ordered W0.5Mo1.5Nb in P4/mmm; r2SCAN+SOC; density of states within about 0.2 eV of the Fermi level: 0.483 states/eV per atom
LaCo2B2 in Fddd, in the unit cell of YCo2B2; DFT (PBEsol); phonon-limited resistivity at 300 K: 27.1 μΩ cm; vs measured: unstrained LaCo2B2 (I4/mmm): resistivity 70 μΩ cm (polycrystal, 300 K, DC four-probe)
YAlN2 in C2/m; r2SCAN meta-GGA; mean electron mass: 0.34 m_e
LaNiZn4 in P-6m2; DFT-LDA; density of states within about 0.2 eV of the Fermi level: 0.539 states/eV per atom
ordered BaSr0.5Ca3.5Mg in I4mm; DFT (PBEsol); volume: 41.1 Å³/atom
Ni4InGe3 in Im-3m; mBEEF; volume: 13.1 Å³/atom
ordered HgS0.25Te0.75 in R3m; PET-OMat-S (machine-learned potential); volume: 34.4 Å³/atom
hcp Cd in P63/mmc, -0.75% uniaxial strain along [11-20]; r2SCAN meta-GGA; volume: 22.0 Å³/atom; vs measured: unstrained Cd (P63/mmc): volume 21.59 Å³/atom (diffraction)
LaLuCu2O2Se2 in P4mm, -0.8% uniaxial strain along [100]; PET-MAD-S 1.6 (machine-learned potential); energy relative to the unstrained cell: 0.415 meV/atom; uniaxial stress, positive in tension: -1.019 GPa
GaAl5 in P-6m2; DFT (PBEsol); energy of formation: 0.03 eV/atom
Mn2PtB2 in Cmmm; DFT (PBEsol) (remark: doubtful: it relaxed to a cell whose proportions differ from the given one's by over 8%); energy of formation: -0.40 eV/atom
InGa3Al2N6 in C222; PET-OMAD-S+D3(BJ) (machine-learned potential); volume: 11.5 Å³/atom